Calculated properties

SevenNet-l3i5 (machine-learned potential) run on AlMg₂NO₂ (space group Cmc2₁) (remark: without LO-TO splitting) finished: highest optical phonon frequency at Γ = 785 cm⁻¹
PET-OMat-S (machine-learned potential) run on AlCu₂Pt₂ (space group I4/mmm) (remark: without LO-TO splitting) finished: highest optical phonon frequency at Γ = 343 cm⁻¹
Stillinger-Weber (force field) run on Cd2ZnSe3 (space group Imm2) (remark: without LO-TO splitting) finished: highest optical phonon frequency at Γ = 311 cm⁻¹
HSE06 hybrid DFT run on PtRhWV (space group Pmmm) (remark: without LO-TO splitting) finished: highest optical phonon frequency at Γ = 245 cm⁻¹
r2SCAN meta-GGA run on Sn₂Hg₂MgSe₅ (space group R3m) (remark: without LO-TO splitting) finished: highest optical phonon frequency at Γ = 224 cm⁻¹
DFT (PBEsol) run on AlZn₃Ni₃ (space group R3̄m) (remark: without LO-TO splitting) finished: highest optical phonon frequency at Γ = 351 cm⁻¹
rigid-ion Morse (force field) run on B8 BaO, +2% (101̄0) biaxial strain, out-of-plane dimension fixed (remark: without LO-TO splitting) finished: highest optical phonon frequency at Γ = 439 cm⁻¹ [lab value: unstrained BaO (Fm-3m): highest zone-centre phonon 146 cm⁻¹ (infrared TO mode)]
DFT (PBEsol) run on ZrNbSe4 (space group I-4m2) (remark: without LO-TO splitting) finished: highest optical phonon frequency at Γ = 245 cm⁻¹